Computed values

Compound  Symmetry  Method  Bulk modulus B_0 [GPa]  experiment
ScWO3  R-3  r2SCAN+U  198  -
Sc3MgH6  R-3m, #166  r²SCAN  80  -
MnFeAl4  P4/mmm, #123  r²SCAN  116  -
bixbyite Ti2O3  Ia-3, #206  r2SCAN+U  198  Ti2O3 (α-Al2O3 type, R-3c): bulk modulus = 206.1 GPa (300 K, isothermal, Hill average of single-crystal constants, ultrasonic pulse)
LiZnP  P6_3/mmc, #194  r²SCAN  50  -
CdAlSbSe  R3m, #160  r2SCAN+rVV10  55  -
Re2BrCl7  P2/c, #13  r2SCAN+rVV10  17  -
chalcopyrite MgGeAs2  -  r2SCAN+rVV10  61  -
BaHg3Sc2Os2O12  Pn-3, #201  r2SCAN+rVV10  186  -
AlV(BO3)2  R-3, #148  r2SCAN+U  216  -
GeVO4  Cmmm  r²SCAN  262  -
BaRh2Si2  P2_1/c, #14  r²SCAN  111  -
Ca3Cu4O7  Cmmm, #65  r2SCAN+U  130  -
Mg3NiFe2O4(BO3)2  Pbam, #55  r2SCAN+U  174  -
CoPt4Al3  I4/mmm, #139  r²SCAN  210  -
Rb6Ti7Te14  P-3  r²SCAN  30  -
CuInTc2O6  R3, #146  r2SCAN+U  200  -
BiB3O6  C2  r2SCAN+rVV10  55  bulk modulus = 38 GPa (high-pressure powder XRD)
CaLa2Fe3C6  Amm2  r²SCAN  121  -
Ba2Ge  Fm-3m  r²SCAN  22  -
NiFe2O4  Cm, #8  r2SCAN+U  183  NiFe2O4 (spinel, Fd-3m): bulk modulus = 182 GPa
MgNi3P2  C2/m, #12  r²SCAN  159  -
Sc2BiTe  P-6m2, #187  r²SCAN  64  -
Hf2FeC2  I4/mmm, #139  r²SCAN  197  -
U4Co3Ni  P-4m2, #115  r²SCAN  180  -
Mo2Mn4Zn3Ga2Al2B2  Cmmm, #65  r²SCAN  116  -
BaZnGe  P6_3/mmc, #194  r²SCAN  46  -
BeB2O4  Pna2_1, #33  r²SCAN  206  -
Pd2Sn2S15  P1, #1  r2SCAN+rVV10  25  -
LiSr2BrO6  Fm-3m, #225  r²SCAN  103  -
CuCdO2  I4_1/amd, #141  r²SCAN  135  -
ZrTa3Fe7Co  P3m1  PBEsol  221  -